Calculated properties

At the DFT-PBEsol level, the (100) surface of SrMgPd2Ga in I-4m2 (4.2 Å film) shows a surface energy of 0.93 J/m².

According to r²SCAN+SOC, a neutral Hf vacancy defect in orthorhombic Ge₆Hf₂Ta in C222, no. 21 (supercell size: 36 atoms) has a density of states within about 0.4 eV of the Fermi level of 0.316 states/eV per atom.

At the PBEsol+DMFT level, a substitutional Zn impurity at the Mn site in L10 AlMn (1 out of 16) shows a largest lasting moment of a d shell in the paramagnet of 2.680 μB and a largest instantaneous moment of a d shell of 3.042 μB.

At the v2-sregTM level, tetragonal Au₂PtZn in P4/mmm, no. 123 shows a density of states within about 0.4 eV of the Fermi level of 0.190 states/eV per atom.

According to SCAN+rVV10, a substitutional Sn impurity at the Al site (site 1 of 2) in D022 Al₃Nb in I4/mmm, no. 139 (1 out of 27) has a density of states within about 0.4 eV of the Fermi level of 0.160 states/eV per atom.

At the DFT-HSE06 level, a substitutional Mo impurity at the Ta site in M'-O₄TaY (1 out of 4) (remark: doubtful: it includes the strain energy of another functional's geometry) shows a substitution energy of 3.86 eV.

Experimentally, undoped LiO3Ta (R3c) has a band gap of 4.7 eV. According to DFT-HSE06, a substitutional vanadium impurity at the Ta site in LiNbO3-type LiO₃Ta (1 out of 14) has a calculated widest gap near the Fermi level of 4.463 eV and a calculated gap between filled and empty levels of 4.463 eV.

At the DFT-PBEsol level, orthorhombic Cu₂GeTe₃ in Imm2, no. 44 shows a density of states within about 0.4 eV of the Fermi level of 0.235 states/eV per atom.

At the DFT-r2SCAN level, a neutral Pb-on-K antisite in orthorhombic CuK₂N₆O₁₂Pb in Fmmm, no. 69 (supercell size: 44 atoms) shows a net spin moment of the cell of 0.999 μB and a largest spin moment on one atom of 0.538 μB.

According to DFT-PBEsol, the (10-10) surface of Sr6AlSb2 in P-62m (7.5 Å film) has a work function of 2.56 eV.

At the DFT-r2SCAN level, orthorhombic AlGaMo₄W₂ in Pmmm, no. 47 shows a mean distance from Ga to its 12 nearest neighbours of 2.768 Å.

According to DFT-PBEsol, a neutral interstitial O atom in tetragonal InNScZr₂ in P4/mmm, no. 123 (supercell size: 30 atoms, reference: pure elements) has a defect formation energy of -3.93 eV.

At the DFT-r2SCAN level, Ta2WMo5 in Fmmm shows a density of states within about 0.4 eV of the Fermi level of 0.458 states/eV per atom.

In the lab, undoped O4SnSr2 (Cmce) shows an optical gap of 4.6 eV (roughly, at an unstated temperature, by optical absorption). At the DFT-HSE06 level, a substitutional Ge impurity at the Sn site in tetragonal O₄SnSr₂ in P4₂/ncm, no. 138 (1 out of 4) shows a calculated widest gap near the Fermi level of 4.599 eV and a calculated gap between filled and empty levels of 4.599 eV.

At the BEEF-vdW level, a substitutional Ge impurity at the Ga site in rhombohedral F₆GaNa₃ in R-3, no. 148 (1 out of 4) (remark: doubtful: it includes the strain energy of another functional's geometry) shows a substitution energy of 2.71 eV.

At the DFT-r2SCAN level, the (110) facet of tetragonal CuNbRu in I4mm, no. 107 (4.6-Å-thick slab) shows a density of states within about 0.2 eV of the Fermi level of 0.893 states/eV per atom.

According to r²SCAN+rVV10, a 2D form of orthorhombic ClI₂InPb in Cmcm, no. 63 (thickness of 2 layers) has a hole mass (harmonic mean over directions) of 3.014 m_e.

At the PET-OMat-S (machine-learned potential) level, the (110) surface of Ti5Co4Cu in P4/mmm (6.2 Å film) shows a surface energy of 1.67 J/m².

According to DFT-PBEsol, the (101) facet of tetragonal CoLaSb₂ in P4/nmm, no. 129 (11.9-Å-thick slab) has a density of states within about 0.2 eV of the Fermi level of 0.587 states/eV per atom, a spin polarisation near the Fermi level of 7.43 % and a largest spin moment on one atom of 0.905 μB.

At the DFT-PBEsol level, tetragonal BeCuGaSe₄Zn in I-4, no. 82 shows a longitudinal speed of sound in a polycrystal of 4.720 km/s, a transverse speed of sound in a polycrystal of 2.543 km/s and an elastic Debye temperature of 308.5 K.

At the r²SCAN+SOC level, a neutral Au-on-Al antisite in trigonal Al₃AuPt₂Zr₃ in P31m, no. 157 (supercell size: 54 atoms, reference: pure elements) (remark: doubtful: it includes the strain energy of another functional's geometry) shows a defect formation energy of 0.48 eV.

According to MACE-MPA-0 (machine-learned potential), ZrTa7Co2Ni2 in Cmm2 has a shear modulus (Hill average) of 61.49 GPa, a Young's modulus (Hill average) of 169.0 GPa, a highest zone-centre vibration of the computed cell of 250.7 cm⁻¹, an energy of mixing from Ta4CoNi and Zr4CoNi in the Cmme structure of 17.47 meV/atom, a Poisson's ratio (Hill average) of 0.375 and a longitudinal speed of sound in a polycrystal of 4.718 km/s.

At the DFT-HSE06 level, monoclinic AlFe₁₂Ir₂Sn in P2/m, no. 10 shows a net moment of 2.33 μB per atom.

At the EAM (force field) level, tetragonal Pt₂TaW₅ in P-4m2, no. 115 shows a transverse speed of sound in a polycrystal of 2.515 km/s and an elastic Debye temperature of 327.3 K.